Simulation summary

| formula | space group | case | method | remark | result | lab value |
|---|---|---|---|---|---|---|
| MoPt9In2 | P4/mmm | - | TPSS | - | density of states N(E) averaged over approximately EF ± 0.4 eV 0.625 states/eV per atom | - |
| Mg2AgAlTe4 | I-42m | - | DD-PBE0 | - | computed largest gap near EF 2.791 eV; computed occupied-unoccupied gap 2.791 eV | - |
| NbW3Se7Te | P3m1 | neutral vacant W site (site 2 of 3), pure-element reservoirs, 48-atom supercell | optB88-vdW | doubtful: it includes the strain energy of another functional's geometry | E_form 2.47 eV | - |
| PbRuO3 | P21/m | - | r2SCAN+D3(BJ) | - | directional harmonic mean hole mass ⟨1/mh*⟩⁻¹ 0.631 m_0 | - |
| Ag8Ge | C2/m | - | DFT-LDA | - | computed energy gap 0.00 eV | - |
| Ni2Cu3Al3(10-10) surface | P-62m | 16.8 Å thick | DFT-LDA | doubtful: the k-mesh, or the interpolation on it, may be too coarse | density of states N(E) averaged over approximately EF ± 0.2 eV 0.418 states/eV per atom | - |
| 9R Li | R-3m | - | PET-MAD-S 1.6 (machine-learned potential) | - | mean atomic volume 21.1 Å3/atom | volume 21.06 Å³/atom (20 K, diffraction) |
| Cs2IrCl4IBr | I4mm | - | DFT (PBEsol) | - | density of states N(E) averaged over approximately EF ± 0.4 eV 0.729 states/eV per atom; DOS spin polarization near EF -22.45 %; highest spin moment of any atom 0.519 μB; energy relative to the composition-weighted average of Cs2IrCl4Br2 and Cs2IrCl4I2 in their I4/mmm forms 2.849 meV/atom | - |
| Zr5Mo(101) surface | P4/mmm | 9.5 Å thick | DFT-LDA | doubtful: it includes the strain energy of another functional's geometry | E_surf 2.08 J/m² | - |
| ordered MgS0.2Te0.8 | I-4m2 | - | SCAN | - | directional harmonic mean hole mass ⟨1/mh*⟩⁻¹ 0.524 m_0 | - |
| In3Bi3S8 | R-3m | Zn substituting for In (6-fold site), 1 in 6 | DFT (r2SCAN) | - | substitution energy -0.17 eV | - |
| ordered ScSe0.5S0.5(11-20) surface | R3m | 7.3 Å thick | hybrid DFT (HSE06) | - | work function φ 3.20 eV | - |
| orthorhombic La2CoO4 | - | neutral vacant O site (6-fold site), pure-element reservoirs, 28-atom supercell | hybrid DFT (HSE06) | doubtful: it includes the strain energy of another functional's geometry | E_form 4.61 eV | - |
| TlIO4(100) surface | I4_1/a | 8.8 Å thick | DFT (PBEsol) | - | CBM depth below vacuum 5.33 eV | - |
| MgTiCu4In2 | P4/mmm | substitutional Pd on the Cu site, 1/16 substitution | DFT-LDA | doubtful: it includes the strain energy of another functional's geometry | substitution energy -1.16 eV | - |
| Ta3B2 | P4/mbm | substitutional Zr on the Ta site (12-fold site), 1/24 substitution | DFT (PBEsol) | - | substitution energy 0.95 eV | - |
| BaO6Cl2(010) surface | Fdd2 | 13.3 Å thick | DFT (r2SCAN) | - | CBM depth below vacuum 1.67 eV | - |
| ordered In0.25Al0.75As0.25Sb0.75(010) surface | Cm | 8.7 Å thick | DFT (PBEsol) | - | E_surf 0.54 J/m² | - |
| UAg2Tl2Se4(010) surface | C2/m | 6.3 Å thick | DFT-LDA | - | net spin moment 0.01 μB/atom | - |
| Pd3Cu5 | Cmmm | neutral vacant Pd site (next to 10 Cu and 2 Pd), supercell of 32 atoms, under copper-rich conditions | DFT (r2SCAN) | - | E_form 1.29 eV | - |
| Ti2W2AlC3 | P-6m2 | - | PET-MAD-S 1.6 (machine-learned potential) | - | E_form -0.46 eV atom⁻¹ | - |
| MoRh2Al | P4/mmm | neutral O interstitial, pure-element reservoirs, 32-atom supercell | DFT (PBEsol) | - | E_form 0.69 eV | - |
| HgSe(100) surface | Pmmn | 10.8 Å thick | DFT (PBEsol) | - | IP 5.49 eV | HgSe (F-43m): ionisation energy 5.8 eV (photoelectric threshold) |
| Y2GeAs | Cmcm | (001) surface, 4.0 Å film | DFT (r2SCAN) | - | CBM depth below vacuum 2.89 eV | - |